| compound | symmetry | case | method | remark | result | experiment |
|---|---|---|---|---|---|---|
| AlB2-type tantalum diboride | P6/mmm, No. 191 | - | DFT-r2SCAN | - | volume 9.1 Å³ per atom | volume 8.81 Å³/atom (diffraction) |
| cubic indium phosphide | F-43m, No. 216 | +1.5% (001) biaxial strain, out-of-plane dimension fixed | vdW-DF-C09 | - | strain energy per atom 5.006 meV atom⁻¹; average in-plane normal stress (+ tensile, − compressive) 1.983 GPa | - |
| MgBNi3 | Pm-3m | on the lattice of MgCNi3 | DFT-PBEsol | - | avg. NN distance rNN 2.043 Å; B-site bond length averaged over the 6 nearest neighbours 1.887 Å | - |
| BeTe | F-43m | +1.5% biaxial strain in the (001) plane | PET-OMAD-S (machine-learned potential) | - | lattice thermal conductivity at 300 K, averaged over x, y and z 79.39 W m-1 K-1; lattice thermal conductivity perpendicular to the c axis at 300 K 79.75 W m-1 K-1; phonon thermal conductivity along the c-axis at 300 K 78.69 W m-1 K-1; isotopically pure lattice thermal conductivity κ_pure at 300 K, averaged over x, y and z 153.9 W m-1 K-1 | - |
| InAuAgSn | P3m1 | on the lattice of InAuPdSn | DFT-PBEsol | - | 300 K lattice-scattering resistivity in the basal plane 9.716 μΩ cm; phonon-limited electrical resistivity ρc at 300 K 14.69 μΩ cm; λep 0.455; electron mean free path at 300 K 10.72 nm | - |
| Ti2CAl MAX phase | - | - | vdW-DF-C09 | doubtful: it includes the strain energy of another functional's geometry | enthalpy of formation -0.80 eV per atom | - |
| LiKTe | P4/nmm, No. 129 | - | DFT-PBEsol | - | stiffness matrix element C44 10.82 GPa; polycrystalline Poisson's ratio ν (Hill average) 0.251; longitudinal wave speed cL in a polycrystal 3.397 km/s; transverse acoustic velocity vT in polycrystalline form 1.960 km/s; Debye temperature derived from elastic moduli 210.6 K | - |
| Au2InSb | P-6m2, No. 187 | - | DFT-r2SCAN | - | B0 91 GPa | - |
| zinc-blende GaP | F-43m | - | RPBE+D3 | - | volume 21.1 Å³ per atom | volume 20.24 Å³/atom (diffraction) |
| antiperovskite AlLa3N | - | - | DFT-PBEsol | - | resistivity ρ at 300 K 32.7 μΩ cm | - |
| ZnCS3 | R-3c | - | DFT-PBEsol | - | minimum optical phonon frequency ω_min at the Γ point (imaginary modes negative) -56.17 cm⁻¹ | - |
| zinc-blende aluminum phosphide | - | (001) biaxial strain, ε = +1% | GFN1-xTB (tight binding) | - | volume 21.7 Å³ per atom | - |
| Zr2HfC2N | P3m1, No. 156 | - | DFT-r2SCAN | - | enthalpy of formation -1.42 eV per atom | - |
| mercury sulfide | P3_121, No. 152 | - | revPBE | - | calculated bandgap 0.00 eV | band gap 2.0 eV (hexagonal, 300 K) |
| 3C-SiC | F-43m | at 5 GPa | GW (G0W0 from PBE) | - | calculated min. direct gap 5.657 eV | SiC (3C, F-43m) at ambient pressure: smallest direct gap 5.8 eV (X5v-X1c critical point transition, assigned with band calculation, reflectivity) |
| NbZrCN | P3m1, No. 156 | - | DFT-PBEsol | - | volume 11.4 Å³ per atom | - |